DFT results

With r2SCAN, we obtain for a neutral vacancy on the Pt sublattice in tetragonal PtCo₆Rh (P4/mmm) (periodic cell with 32 atoms) a density of states within about 0.4 eV of the Fermi energy of 0.799 states/eV per atom, a spin polarization near EF of -64.85 %, a net μ_spin per cell of 52.21 Bohr magnetons and a max. atomic spin moment ms of 2.094 Bohr magnetons.
With r2SCAN, we obtain for orthorhombic Ag₄Pd₁₀NbTa (Cmmm) an E_form of -0.3 eV atom⁻¹.
Calculations on Pd substituting for Si in Hf2Si (I4/mcm) (1 in 8) with LDA (remark: doubtful: it includes the strain energy of another functional's geometry) yield an energy of substitution of 1.5 eV.
Calculations on trigonal NiCo₂Te₆ (P3̄1m) with r2SCAN (remark: doubtful: it includes the strain energy of another functional's geometry) yield an E_form of -0.2 eV atom⁻¹.
Calculations on D0a Ni₃Mo (001) (film thickness 4.4 Å) with HSE06 yield a calculated E_gap of 0.0 eV.
Calculations on rhombohedral Ti₃MgO₆ (112̄0) (R3̄) (film thickness 10.3 Å) with r2SCAN yield an EA of 3.8 eV.
Experimentally, AgAlS2 (I-42d) has a volume of 20.80 Å³/atom (diffraction). Calculations on chalcopyrite silver aluminum sulfide with LDA yield a volume per atom of 20 Å3/atom.
With HSE06, we obtain for a slab model of the (112̄0) surface of ZnAg₂La (~11 Å thick, indexed on the ordered crystal's axes, outermost Ag replaced by Au) a calculated E_gap of 0.0 eV.
Calculations on monoclinic PtHf₂Ge₂ (C2/m) with r2SCAN yield a volume per atom of 18 Å3/atom.
With r2SCAN, we obtain for a neutral vacancy on the Sb sublattice (site 1 of 2) in strontium pyroantimonate weberite (periodic cell with 44 atoms) a net μ_spin per cell of 5 Bohr magnetons.
With HISS+SOC, we obtain for sulphotsumoite (Bi₃Te₂S) a calculated widest gap in the density of states around EF of 0.376 eV and a calculated energy gap between occupied and unoccupied states of 0.376 eV.
With r2SCAN+SOC, we obtain for the (10-10) surface of Ti3AsSe3 (P63/m) (8.5 Å film) a work function of 4.5 eV.
Calculations on a Pd atom occupying a Cu lattice site (next to 12 Co, 3 Cu and 1 Nb) in monoclinic Cu₂Co₈NbTi (Cm) (1 out of 6) with r2SCAN+rVV10 (remark: doubtful: it includes the strain energy of another functional's geometry) yield an energy of substitution of -0.8 eV.
With r2SCAN+D3(BJ), we obtain for a neutral native Hf interstitial in trigonal Zr₂Hf₂S₇Se (P3m1) (periodic cell with 48 atoms) (remark: doubtful) a net μ_spin per cell of 0.444 Bohr magnetons and a max. atomic spin moment ms of 0.040 Bohr magnetons.
With HSE06+D3(BJ), we obtain for monoclinic Ga₄Se₃S (C2/m) (remark: doubtful: it includes the strain energy of another functional's geometry) an E_form of -0.7 eV atom⁻¹.
With mBEEF, we obtain for tetragonal Ni₃Pd (110) (P4/mmm) (film thickness 3.6 Å) a total magnetic moment per atom of 0.7 Bohr magnetons per atom.